DFT-PBEsol run on TaNb3V2C3 [No. 8], shear strain of +6.75% between the [001] and [010] directions finished: N(E) within ~0.2 eV of EF = 0.430 states/eV per atom, elastic strain energy = 17.34 meV/atom, τ = 6.324 GPa
DFT-PBE run on Mn3SnC [No. 221] finished: N(E) within ~0.2 eV of EF = 0.789 states/eV per atom, electron spin polarization in an energy window around EF = -36.45 %, maximum site-projected spin moment = 1.095 μ_B; vs measured: ordered moment 2.3 μB (cubic antiperovskite, for Mn, 6 K, neutron powder diffraction)
WC run on Tl2Ga2SbBi3 [No. 6], (001)-plane biaxial strain: -3.6% finished: N(E) within ~0.2 eV of EF = 0.483 states/eV per atom
DFT-PBE run on NbSb2 [No. 12] (remark: doubtful) finished: N(E) within ~0.2 eV of EF = 0.160 states/eV per atom
DFT (LDA) run on InGaSe2Te [No. 160], pressurized to 2 GPa finished: N(E) within ~0.2 eV of EF = 0.273 states/eV per atom
RPBE run on ZrVC2 [No. 12], [100] axis strained by +1.6%, remaining dimensions unchanged finished: N(E) within ~0.2 eV of EF = 0.469 states/eV per atom
DFT (r2SCAN) run on A7 Sb, [1-100] axis strained by -2.25%, remaining dimensions unchanged (remark: doubtful) finished: N(E) within ~0.2 eV of EF = 0.082 states/eV per atom
DFT-PBEsol run on ordered W0.5Mo0.5 [No. 67], pressurized to 3 GPa finished: N(E) within ~0.2 eV of EF = 0.548 states/eV per atom, average Fermi velocity = 7.439 10⁵ m/s
optB88-vdW run on Mg2CuGeO4 [Cm], -0.75% uniaxial strain along [001] finished: N(E) within ~0.2 eV of EF = 0.302 states/eV per atom, elastic strain energy = 0.249 meV/atom, uniaxial stress (+ tensile, − compressive) = -0.812 GPa
DFT-PBEsol run on Co2SSb2O [No. 6], (010)-plane biaxial strain: -1.5% (remark: doubtful) finished: N(E) within ~0.2 eV of EF = 0.228 states/eV per atom
DFT-PBE run on Nb2CSn MAX phase [No. 194] finished: N(E) within ~0.2 eV of EF = 0.451 states/eV per atom
DFT (r2SCAN) run on LaZnSbS [No. 129], biaxially strained by -4.5% in the (100) plane, cell otherwise fixed finished: N(E) within ~0.2 eV of EF = 0.092 states/eV per atom, elastic strain energy = 33.39 meV/atom, mean in-plane stress σ∥ (positive = tensile) = -5.205 GPa
PBE+D2 run on CrNi4 [No. 87] finished: N(E) within ~0.2 eV of EF = 1.207 states/eV per atom
PW91 run on RhCo3 [No. 166] finished: N(E) within ~0.2 eV of EF = 1.245 states/eV per atom, average Fermi velocity = 2.925 10⁵ m/s, electron spin polarization in an energy window around EF = -50.96 %, maximum site-projected spin moment = 1.824 μ_B
WC run on MnZn [No. 221], (110)-plane biaxial strain: -1% finished: N(E) within ~0.2 eV of EF = 0.488 states/eV per atom, average Fermi velocity = 2.915 10⁵ m/s, electron spin polarization in an energy window around EF = -52.19 %, maximum site-projected spin moment = 2.847 μ_B, elastic strain energy = 1.768 meV/atom, mean in-plane stress σ∥ (positive = tensile) = -2.863 GPa; vs measured: unstrained Mn0.50Zn0.50 (alloy, β1, CsCl type, Pm-3m): ordered moment 3.4 μB (for Mn, canted, total Mn moment, neutron diffraction)
DFT-PBEsol run on CoNi4Pd5 [No. 187] (remark: doubtful) finished: N(E) within ~0.2 eV of EF = 1.708 states/eV per atom, electron spin polarization in an energy window around EF = -79.81 %, maximum site-projected spin moment = 1.926 μ_B